formula  space group  case  theory  remark  result  lab value
orthorhombic BaRh2B2  Fddd, #70  (111)-oriented surface  DFT-r2SCAN  -  workfunction 2.06 eV  -
20 µm 4H-Al3GaN4 drift layer doped at 4×10¹⁵ cm⁻³  -  -  VASP (mBJ)  -  VBR 11300 V; log₁₀ tunnelling current density at breakdown -6.45 A/cm²; E-field for an electron avalanche coefficient of 10⁴ cm⁻¹ 6.96 MV/cm; hole impact ionization threshold energy 5.78 eV  -
orthorhombic yttrium orthoaluminate  -  -  G0W0 with the Bethe-Salpeter equation (from r2SCAN)  -  calculated optical energy gap from BSE on top of G0W0 7.71 eV; lowest direct excitonic transition energy from G₀W₀ and the Bethe–Salpeter equation 7.71 eV; calculated excitonic binding energy entering the optical bandgap 0.66 eV  -
triclinic zinc orthophosphate (Zn3(PO4)2)  P-1, #2  -  DFT-HSE06  -  calculated band-gap energy 5.27 eV  -
hexagonal boron nitride  -  -  the study of doping limits (r2SCAN+rVV10, against HSE06's band edges)  -  VBM-referenced Fermi energy at the hole-doping limit -0.79 eV; EC − EF at the n-type doping limit -1.22 eV  -
4H hexagonal elemental silver  -  (20-23)-oriented surface  DFT-r2SCAN  -  γ_surf 0.98 J/m^2  Ag (Fm-3m): mean surface energy = 1.14 J/m² (crystal-vapor)
orthorhombic UIn5  Cmmm, #65  -  DFT-r2SCAN  -  density ρ 8.83 g/cc; crystal binding energy relative to isolated atoms 3.02 eV atom⁻¹; density of states at the Fermi energy 0.467 per eV per atom  -
tetragonal BaNiN  P42/mmc, #131  (100)-oriented surface  r2SCAN+rVV10  -  γ_surf 0.92 J/m^2  -
gamma-tin(II) fluoride  P41212, #92  -  r2SCAN, averaged at 300 K  -  average effective mass of holes 1.81 mₑ  -
rhombohedral La3AsS3  R3c, #161  -  r2SCAN+rVV10  -  net magnetic moment μ 0.00 μB per atom  -
ATS-type GaPO4 with Si and a proton  -  -  Ours   (PBE-D4)  -  binding energy of NH3 124 kJ/mol; binding energy of H2O 67.6 kJ/mol; binding energy of PH3 46.6 kJ/mol; diameter of the largest free sphere (Df) 5.9 angstrom  -
tetragonal Li2BaCaH6  P4/mmm, #123  -  DFT-r2SCAN  -  high-frequency dielectric constant ε∞ 4.63; lowest optical phonon frequency at Γ 40 cm⁻¹; frequency of the highest optical mode at the Γ point (LO–TO splitting included) 1416 cm⁻¹  -
Ge with 37% Si, doped with 10^19.95 cm⁻³ Ga, grown at 650 °C  -  -  VASP (PBEsol with hybrid band edges)  in holes, at the solubility limit  log10 doping limit (cm⁻³) 20.00  -
rhombohedral NiInSn  R-3m, #166  (01-12)-oriented surface  PET-MAD (on structures that it relaxed, not DFT)  -  dissociative adsorption barrier of gas-phase H2 (MLIP, on MLIP-relaxed structures) 0.39 eV  -
hexagonal LaIr2B3  P6/mmm, #191  -  a learned potential, on a structure that the potential relaxed and DFT didn't  -  equilibrium volume V0 from ML force field relaxation only (no DFT relaxation) 13.20 Å³ per atom; E_f (MLIP energy and geometry, not DFT-relaxed) 0.060 eV atom⁻¹; MLIP energy above competing phases (MLIP-relaxed structure, no DFT relaxation) 736 meV/atom  -
CdTe with P impurities at 10^17.2 cm⁻³, grown at 1000 °C under conditions corresponding to 0.1 on a scale from anion-poor (0) to anion-rich (1)  -  -  Ours   (r2SCAN)  in holes, at the solubility limit  log10 doping limit (cm⁻³) 20.01  -
ZrSe3  P21/m  -  vdW-DF-cx  -  volume per atom 23.3 Å³ per atom  volume = 23.74 Å³/atom (diffraction)
−1%-strained H2N–Si–CH2–Si(O)(O)–H dimer structure  -  -  DFT-PBE  -  sum of the strain and steric energies 0.95 eV per dimer; ionization potential 3.90 eV  -
GaAs with a GaP content of 40% and beryllium doping of 10^16.87 cm⁻³, for a growth temperature of 720 °C and an anion share of 0.5  -  -  Ours   (r2SCAN)  -  log10 of the hole concentration in cm⁻³ 16.85; log10 of the solid solubility limit in atoms/cm³ 20.28; supersaturation expressed as a chemical potential difference -1.21 eV  -
PbThF8  P-4  -  r2SCAN+rVV10  -  formation energy from the elements -3.28 eV atom⁻¹  -
hexagonal YInF6  P-6, #174  (10-10)-oriented surface, against: GaAs  HSE06, with the vacuum from r2SCAN+rVV10  -  HSE06 ionisation potential (IP) 11.07 eV; E_vac − EC (HSE06) 3.91 eV  -
SbOF3  Cmc21  (100) surface  HSE06, with the vacuum from r2SCAN+rVV10  -  HSE06 ionisation potential (IP) 11.18 eV; HSE06 electron affinity of the most stable surface 6.60 eV  -
monoclinic Ca5Pt2  C2/c, #15  -  DFT-r2SCAN  -  net magnetic moment μ 0.00 μB per atom  -
K2Pd6Sb  C2/m  -  DFT-r2SCAN  -  bulk modulus 80 GPa  -